DFT results

Crystal	Symmetry	Case	Functional	Result	experimental value
Au2Pd7O10	I41	-	r²SCAN	cell volume per atom 13.1 Å3/atom	-
aluminium nitride	P6122	-	r²SCAN	cell volume per atom 16.1 Å3/atom	AlN (P63mc): volume = 10.43 Å³/atom (diffraction)
Au6Th3Ba3Sb8	R3	temperature: 300, bands: hse06, carriers: holes, doping: 19	AMSET without the carriers' screening of phonons (r²SCAN's bands fitted to HSE06's, with spin-orbit coupling)	μh (AMSET, 300 K) 61 cm2/V·s; second-best-axis μp at 300 K computed with AMSET 61 cm2/V·s; relative contribution of polar optical phonons to hole scattering in the pure crystal at 300 K 97 %; polar optical phonon scattering rate of holes in the pure crystal at 300 K 30.1 per ps; hole mobility at p = 10¹⁹ cm⁻³ and 300 K (AMSET) 48 cm2/V·s; hole conductivity σp from AMSET (10¹⁹ holes/cm³, 300 K) 77 S/cm	-
Al2SiO5	Pnnm	temperature: 300	Boltzmann equation in PET-OMAD, on a structure that the potential relaxed and DFT didn't	coherence fraction κC/κL at 300 K (MLIP, BTE) 6.81 %; τ_4ph⁻¹/τ_tot⁻¹ for heat-carrying phonons at T = 300 K (machine-learned potential, Boltzmann equation) 5.4 %; Λ at κ_cum/κL = 0.5 (MLP-based phonon BTE, 300 K) 53.0 nm; a-axis lattice thermal conductivity at 300 K (BTE, machine-learned potential) 7.60 W/(m K); κL along b at 300 K (BTE, MLIP) 12.96 W/(m K); κph ∥ c (300 K, BTE, ML potential) 11.78 W/(m K)	thermal conductivity = 7.58 W/(m K) (andalusite, 293 K), thermal conductivity = 6.57 W/(m K) (polycrystal, 303 K, steady-state)
ZnKH3	Pnma	-	r²SCAN	magnetic moment per atom 0.00 μ_B/atom	-
magnesium germanium nitride	Pca21	-	HSE06	HSE06 lattice thermal conductivity in the a direction at 300 K from the phonon BTE 50.44 W/(m K); HSE06-BTE κl ∥ b at 300 K 49.83 W/(m K); BTE-predicted c-direction phonon thermal conductivity κph at 300 K in HSE06 44.91 W/(m K); cutoff MFP giving half of the total lattice thermal conductivity at 300 K by the BTE with the HSE06 hybrid functional 270.3 nm; κL,avg (300 K, isotopically pure, BTE, HSE06) 52.55 W/(m K); Γ_4ph/Γ_total of heat-carrying modes (300 K, BTE, HSE06) 1.6 %	-
Nb8Sn3K4O24	R3m	-	r²SCAN	volumetric mass density 5.25 g/cm3; decomposition energy (negative if stable) 75 meV per atom; cohesive energy 5.95 eV per atom; N(EF) 0.21 per eV per atom	-
Ru2Fe8TiSi9	R-3m	-	GGA-PBEsol	cell volume per atom 10.8 Å3/atom	-